Calculated properties

r²SCAN+rVV10 predicts that Zr₃Te₂S₄ (P3m1, trigonal) has a volume of 25.5 Å³ per atom.
DFT (r2SCAN) predicts that CaRu2B2C (I4/mmm) has a volume of 12.6 Å³ per atom.
DFT (r2SCAN) gives CaLaIn (P6₃/mmc, hexagonal) a volume of 32.2 Å³ per atom.
DFT (r2SCAN) gives Mg₇SnSb₈F₄₀ (P1, triclinic) a volume of 14.1 Å³ per atom.
hybrid DFT (HSE06) gives Li5Ni3Sn2O10 (P1) a volume of 9.4 Å³ per atom.
DFT (r2SCAN) predicts that Mo24Si7P (Im-3) has a volume of 14.5 Å³ per atom.
DFT (r2SCAN) predicts that Tb2Ir2Hg (C2/c) has a volume of 21.4 Å³ per atom.
DFT (r2SCAN) gives Ca₃Ru₄Ge₄ (I4̄3m, cubic) a volume of 19.6 Å³ per atom.
r²SCAN+U+rVV10 gives ScCrO3 (Pnma) a volume of 9.9 Å³ per atom.
DFT (r2SCAN) gives Sc3Co4P4 (Immm) a volume of 13.1 Å³ per atom.
hybrid DFT (HSE06) predicts that Ba₃SrNb₂O₉ (P6₃/m, hexagonal) has a volume of 16.5 Å³ per atom. When it is measured, the volume is 16.36 Å³/atom (diffraction).
r²SCAN+rVV10 gives TlY₃Te₂ (Immm, orthorhombic) a volume of 29.3 Å³ per atom.
r²SCAN+rVV10 gives Na₂Cu(C₃H₂O₃N₃)₄·6H₂O (P1̄, triclinic) a volume of 9.1 Å³ per atom.
HSE06+D3 gives MgGa₂SiN₄ (Pmn2₁, orthorhombic) a volume of 10.7 Å³ per atom.
r²SCAN+rVV10 predicts that Ag₂GeS₃ (Cc, monoclinic) has a volume of 21.0 Å³ per atom. In the lab, Ag2GeS3 (Cmc21) shows a volume of 22.06 Å³/atom (diffraction).
DFT (r2SCAN) predicts that Hf₂Ni₂Si₃ (Cmcm, orthorhombic) has a volume of 14.3 Å³ per atom.
DFT (r2SCAN) predicts that VMo₃B₄ (Amm2, orthorhombic) has a volume of 10.0 Å³ per atom.
r²SCAN+rVV10 predicts that Ba₃LaS₄ (P2/c, monoclinic) has a volume of 30.3 Å³ per atom.
r²SCAN+rVV10 predicts that AgSbBr4 (C2/c) has a volume of 30.3 Å³ per atom.
DFT (r2SCAN) gives Rb₂Al₂Sb₂O₇ (P3̄m1, trigonal) a volume of 18.1 Å³ per atom.
DFT (r2SCAN) gives Sc₁₆TiGe₁₅O₅₆ (R3̄m, rhombohedral) a volume of 10.1 Å³ per atom.
DFT (r2SCAN) gives PtAl₁₆Ti₇O₄₀ (Fmm2, orthorhombic) a volume of 10.2 Å³ per atom.
r²SCAN+rVV10 gives MgHg4Te5 (I-4m2) a volume of 34.5 Å³ per atom.
DFT (r2SCAN) gives YPtSn (P6̄2m, hexagonal) a volume of 21.6 Å³ per atom.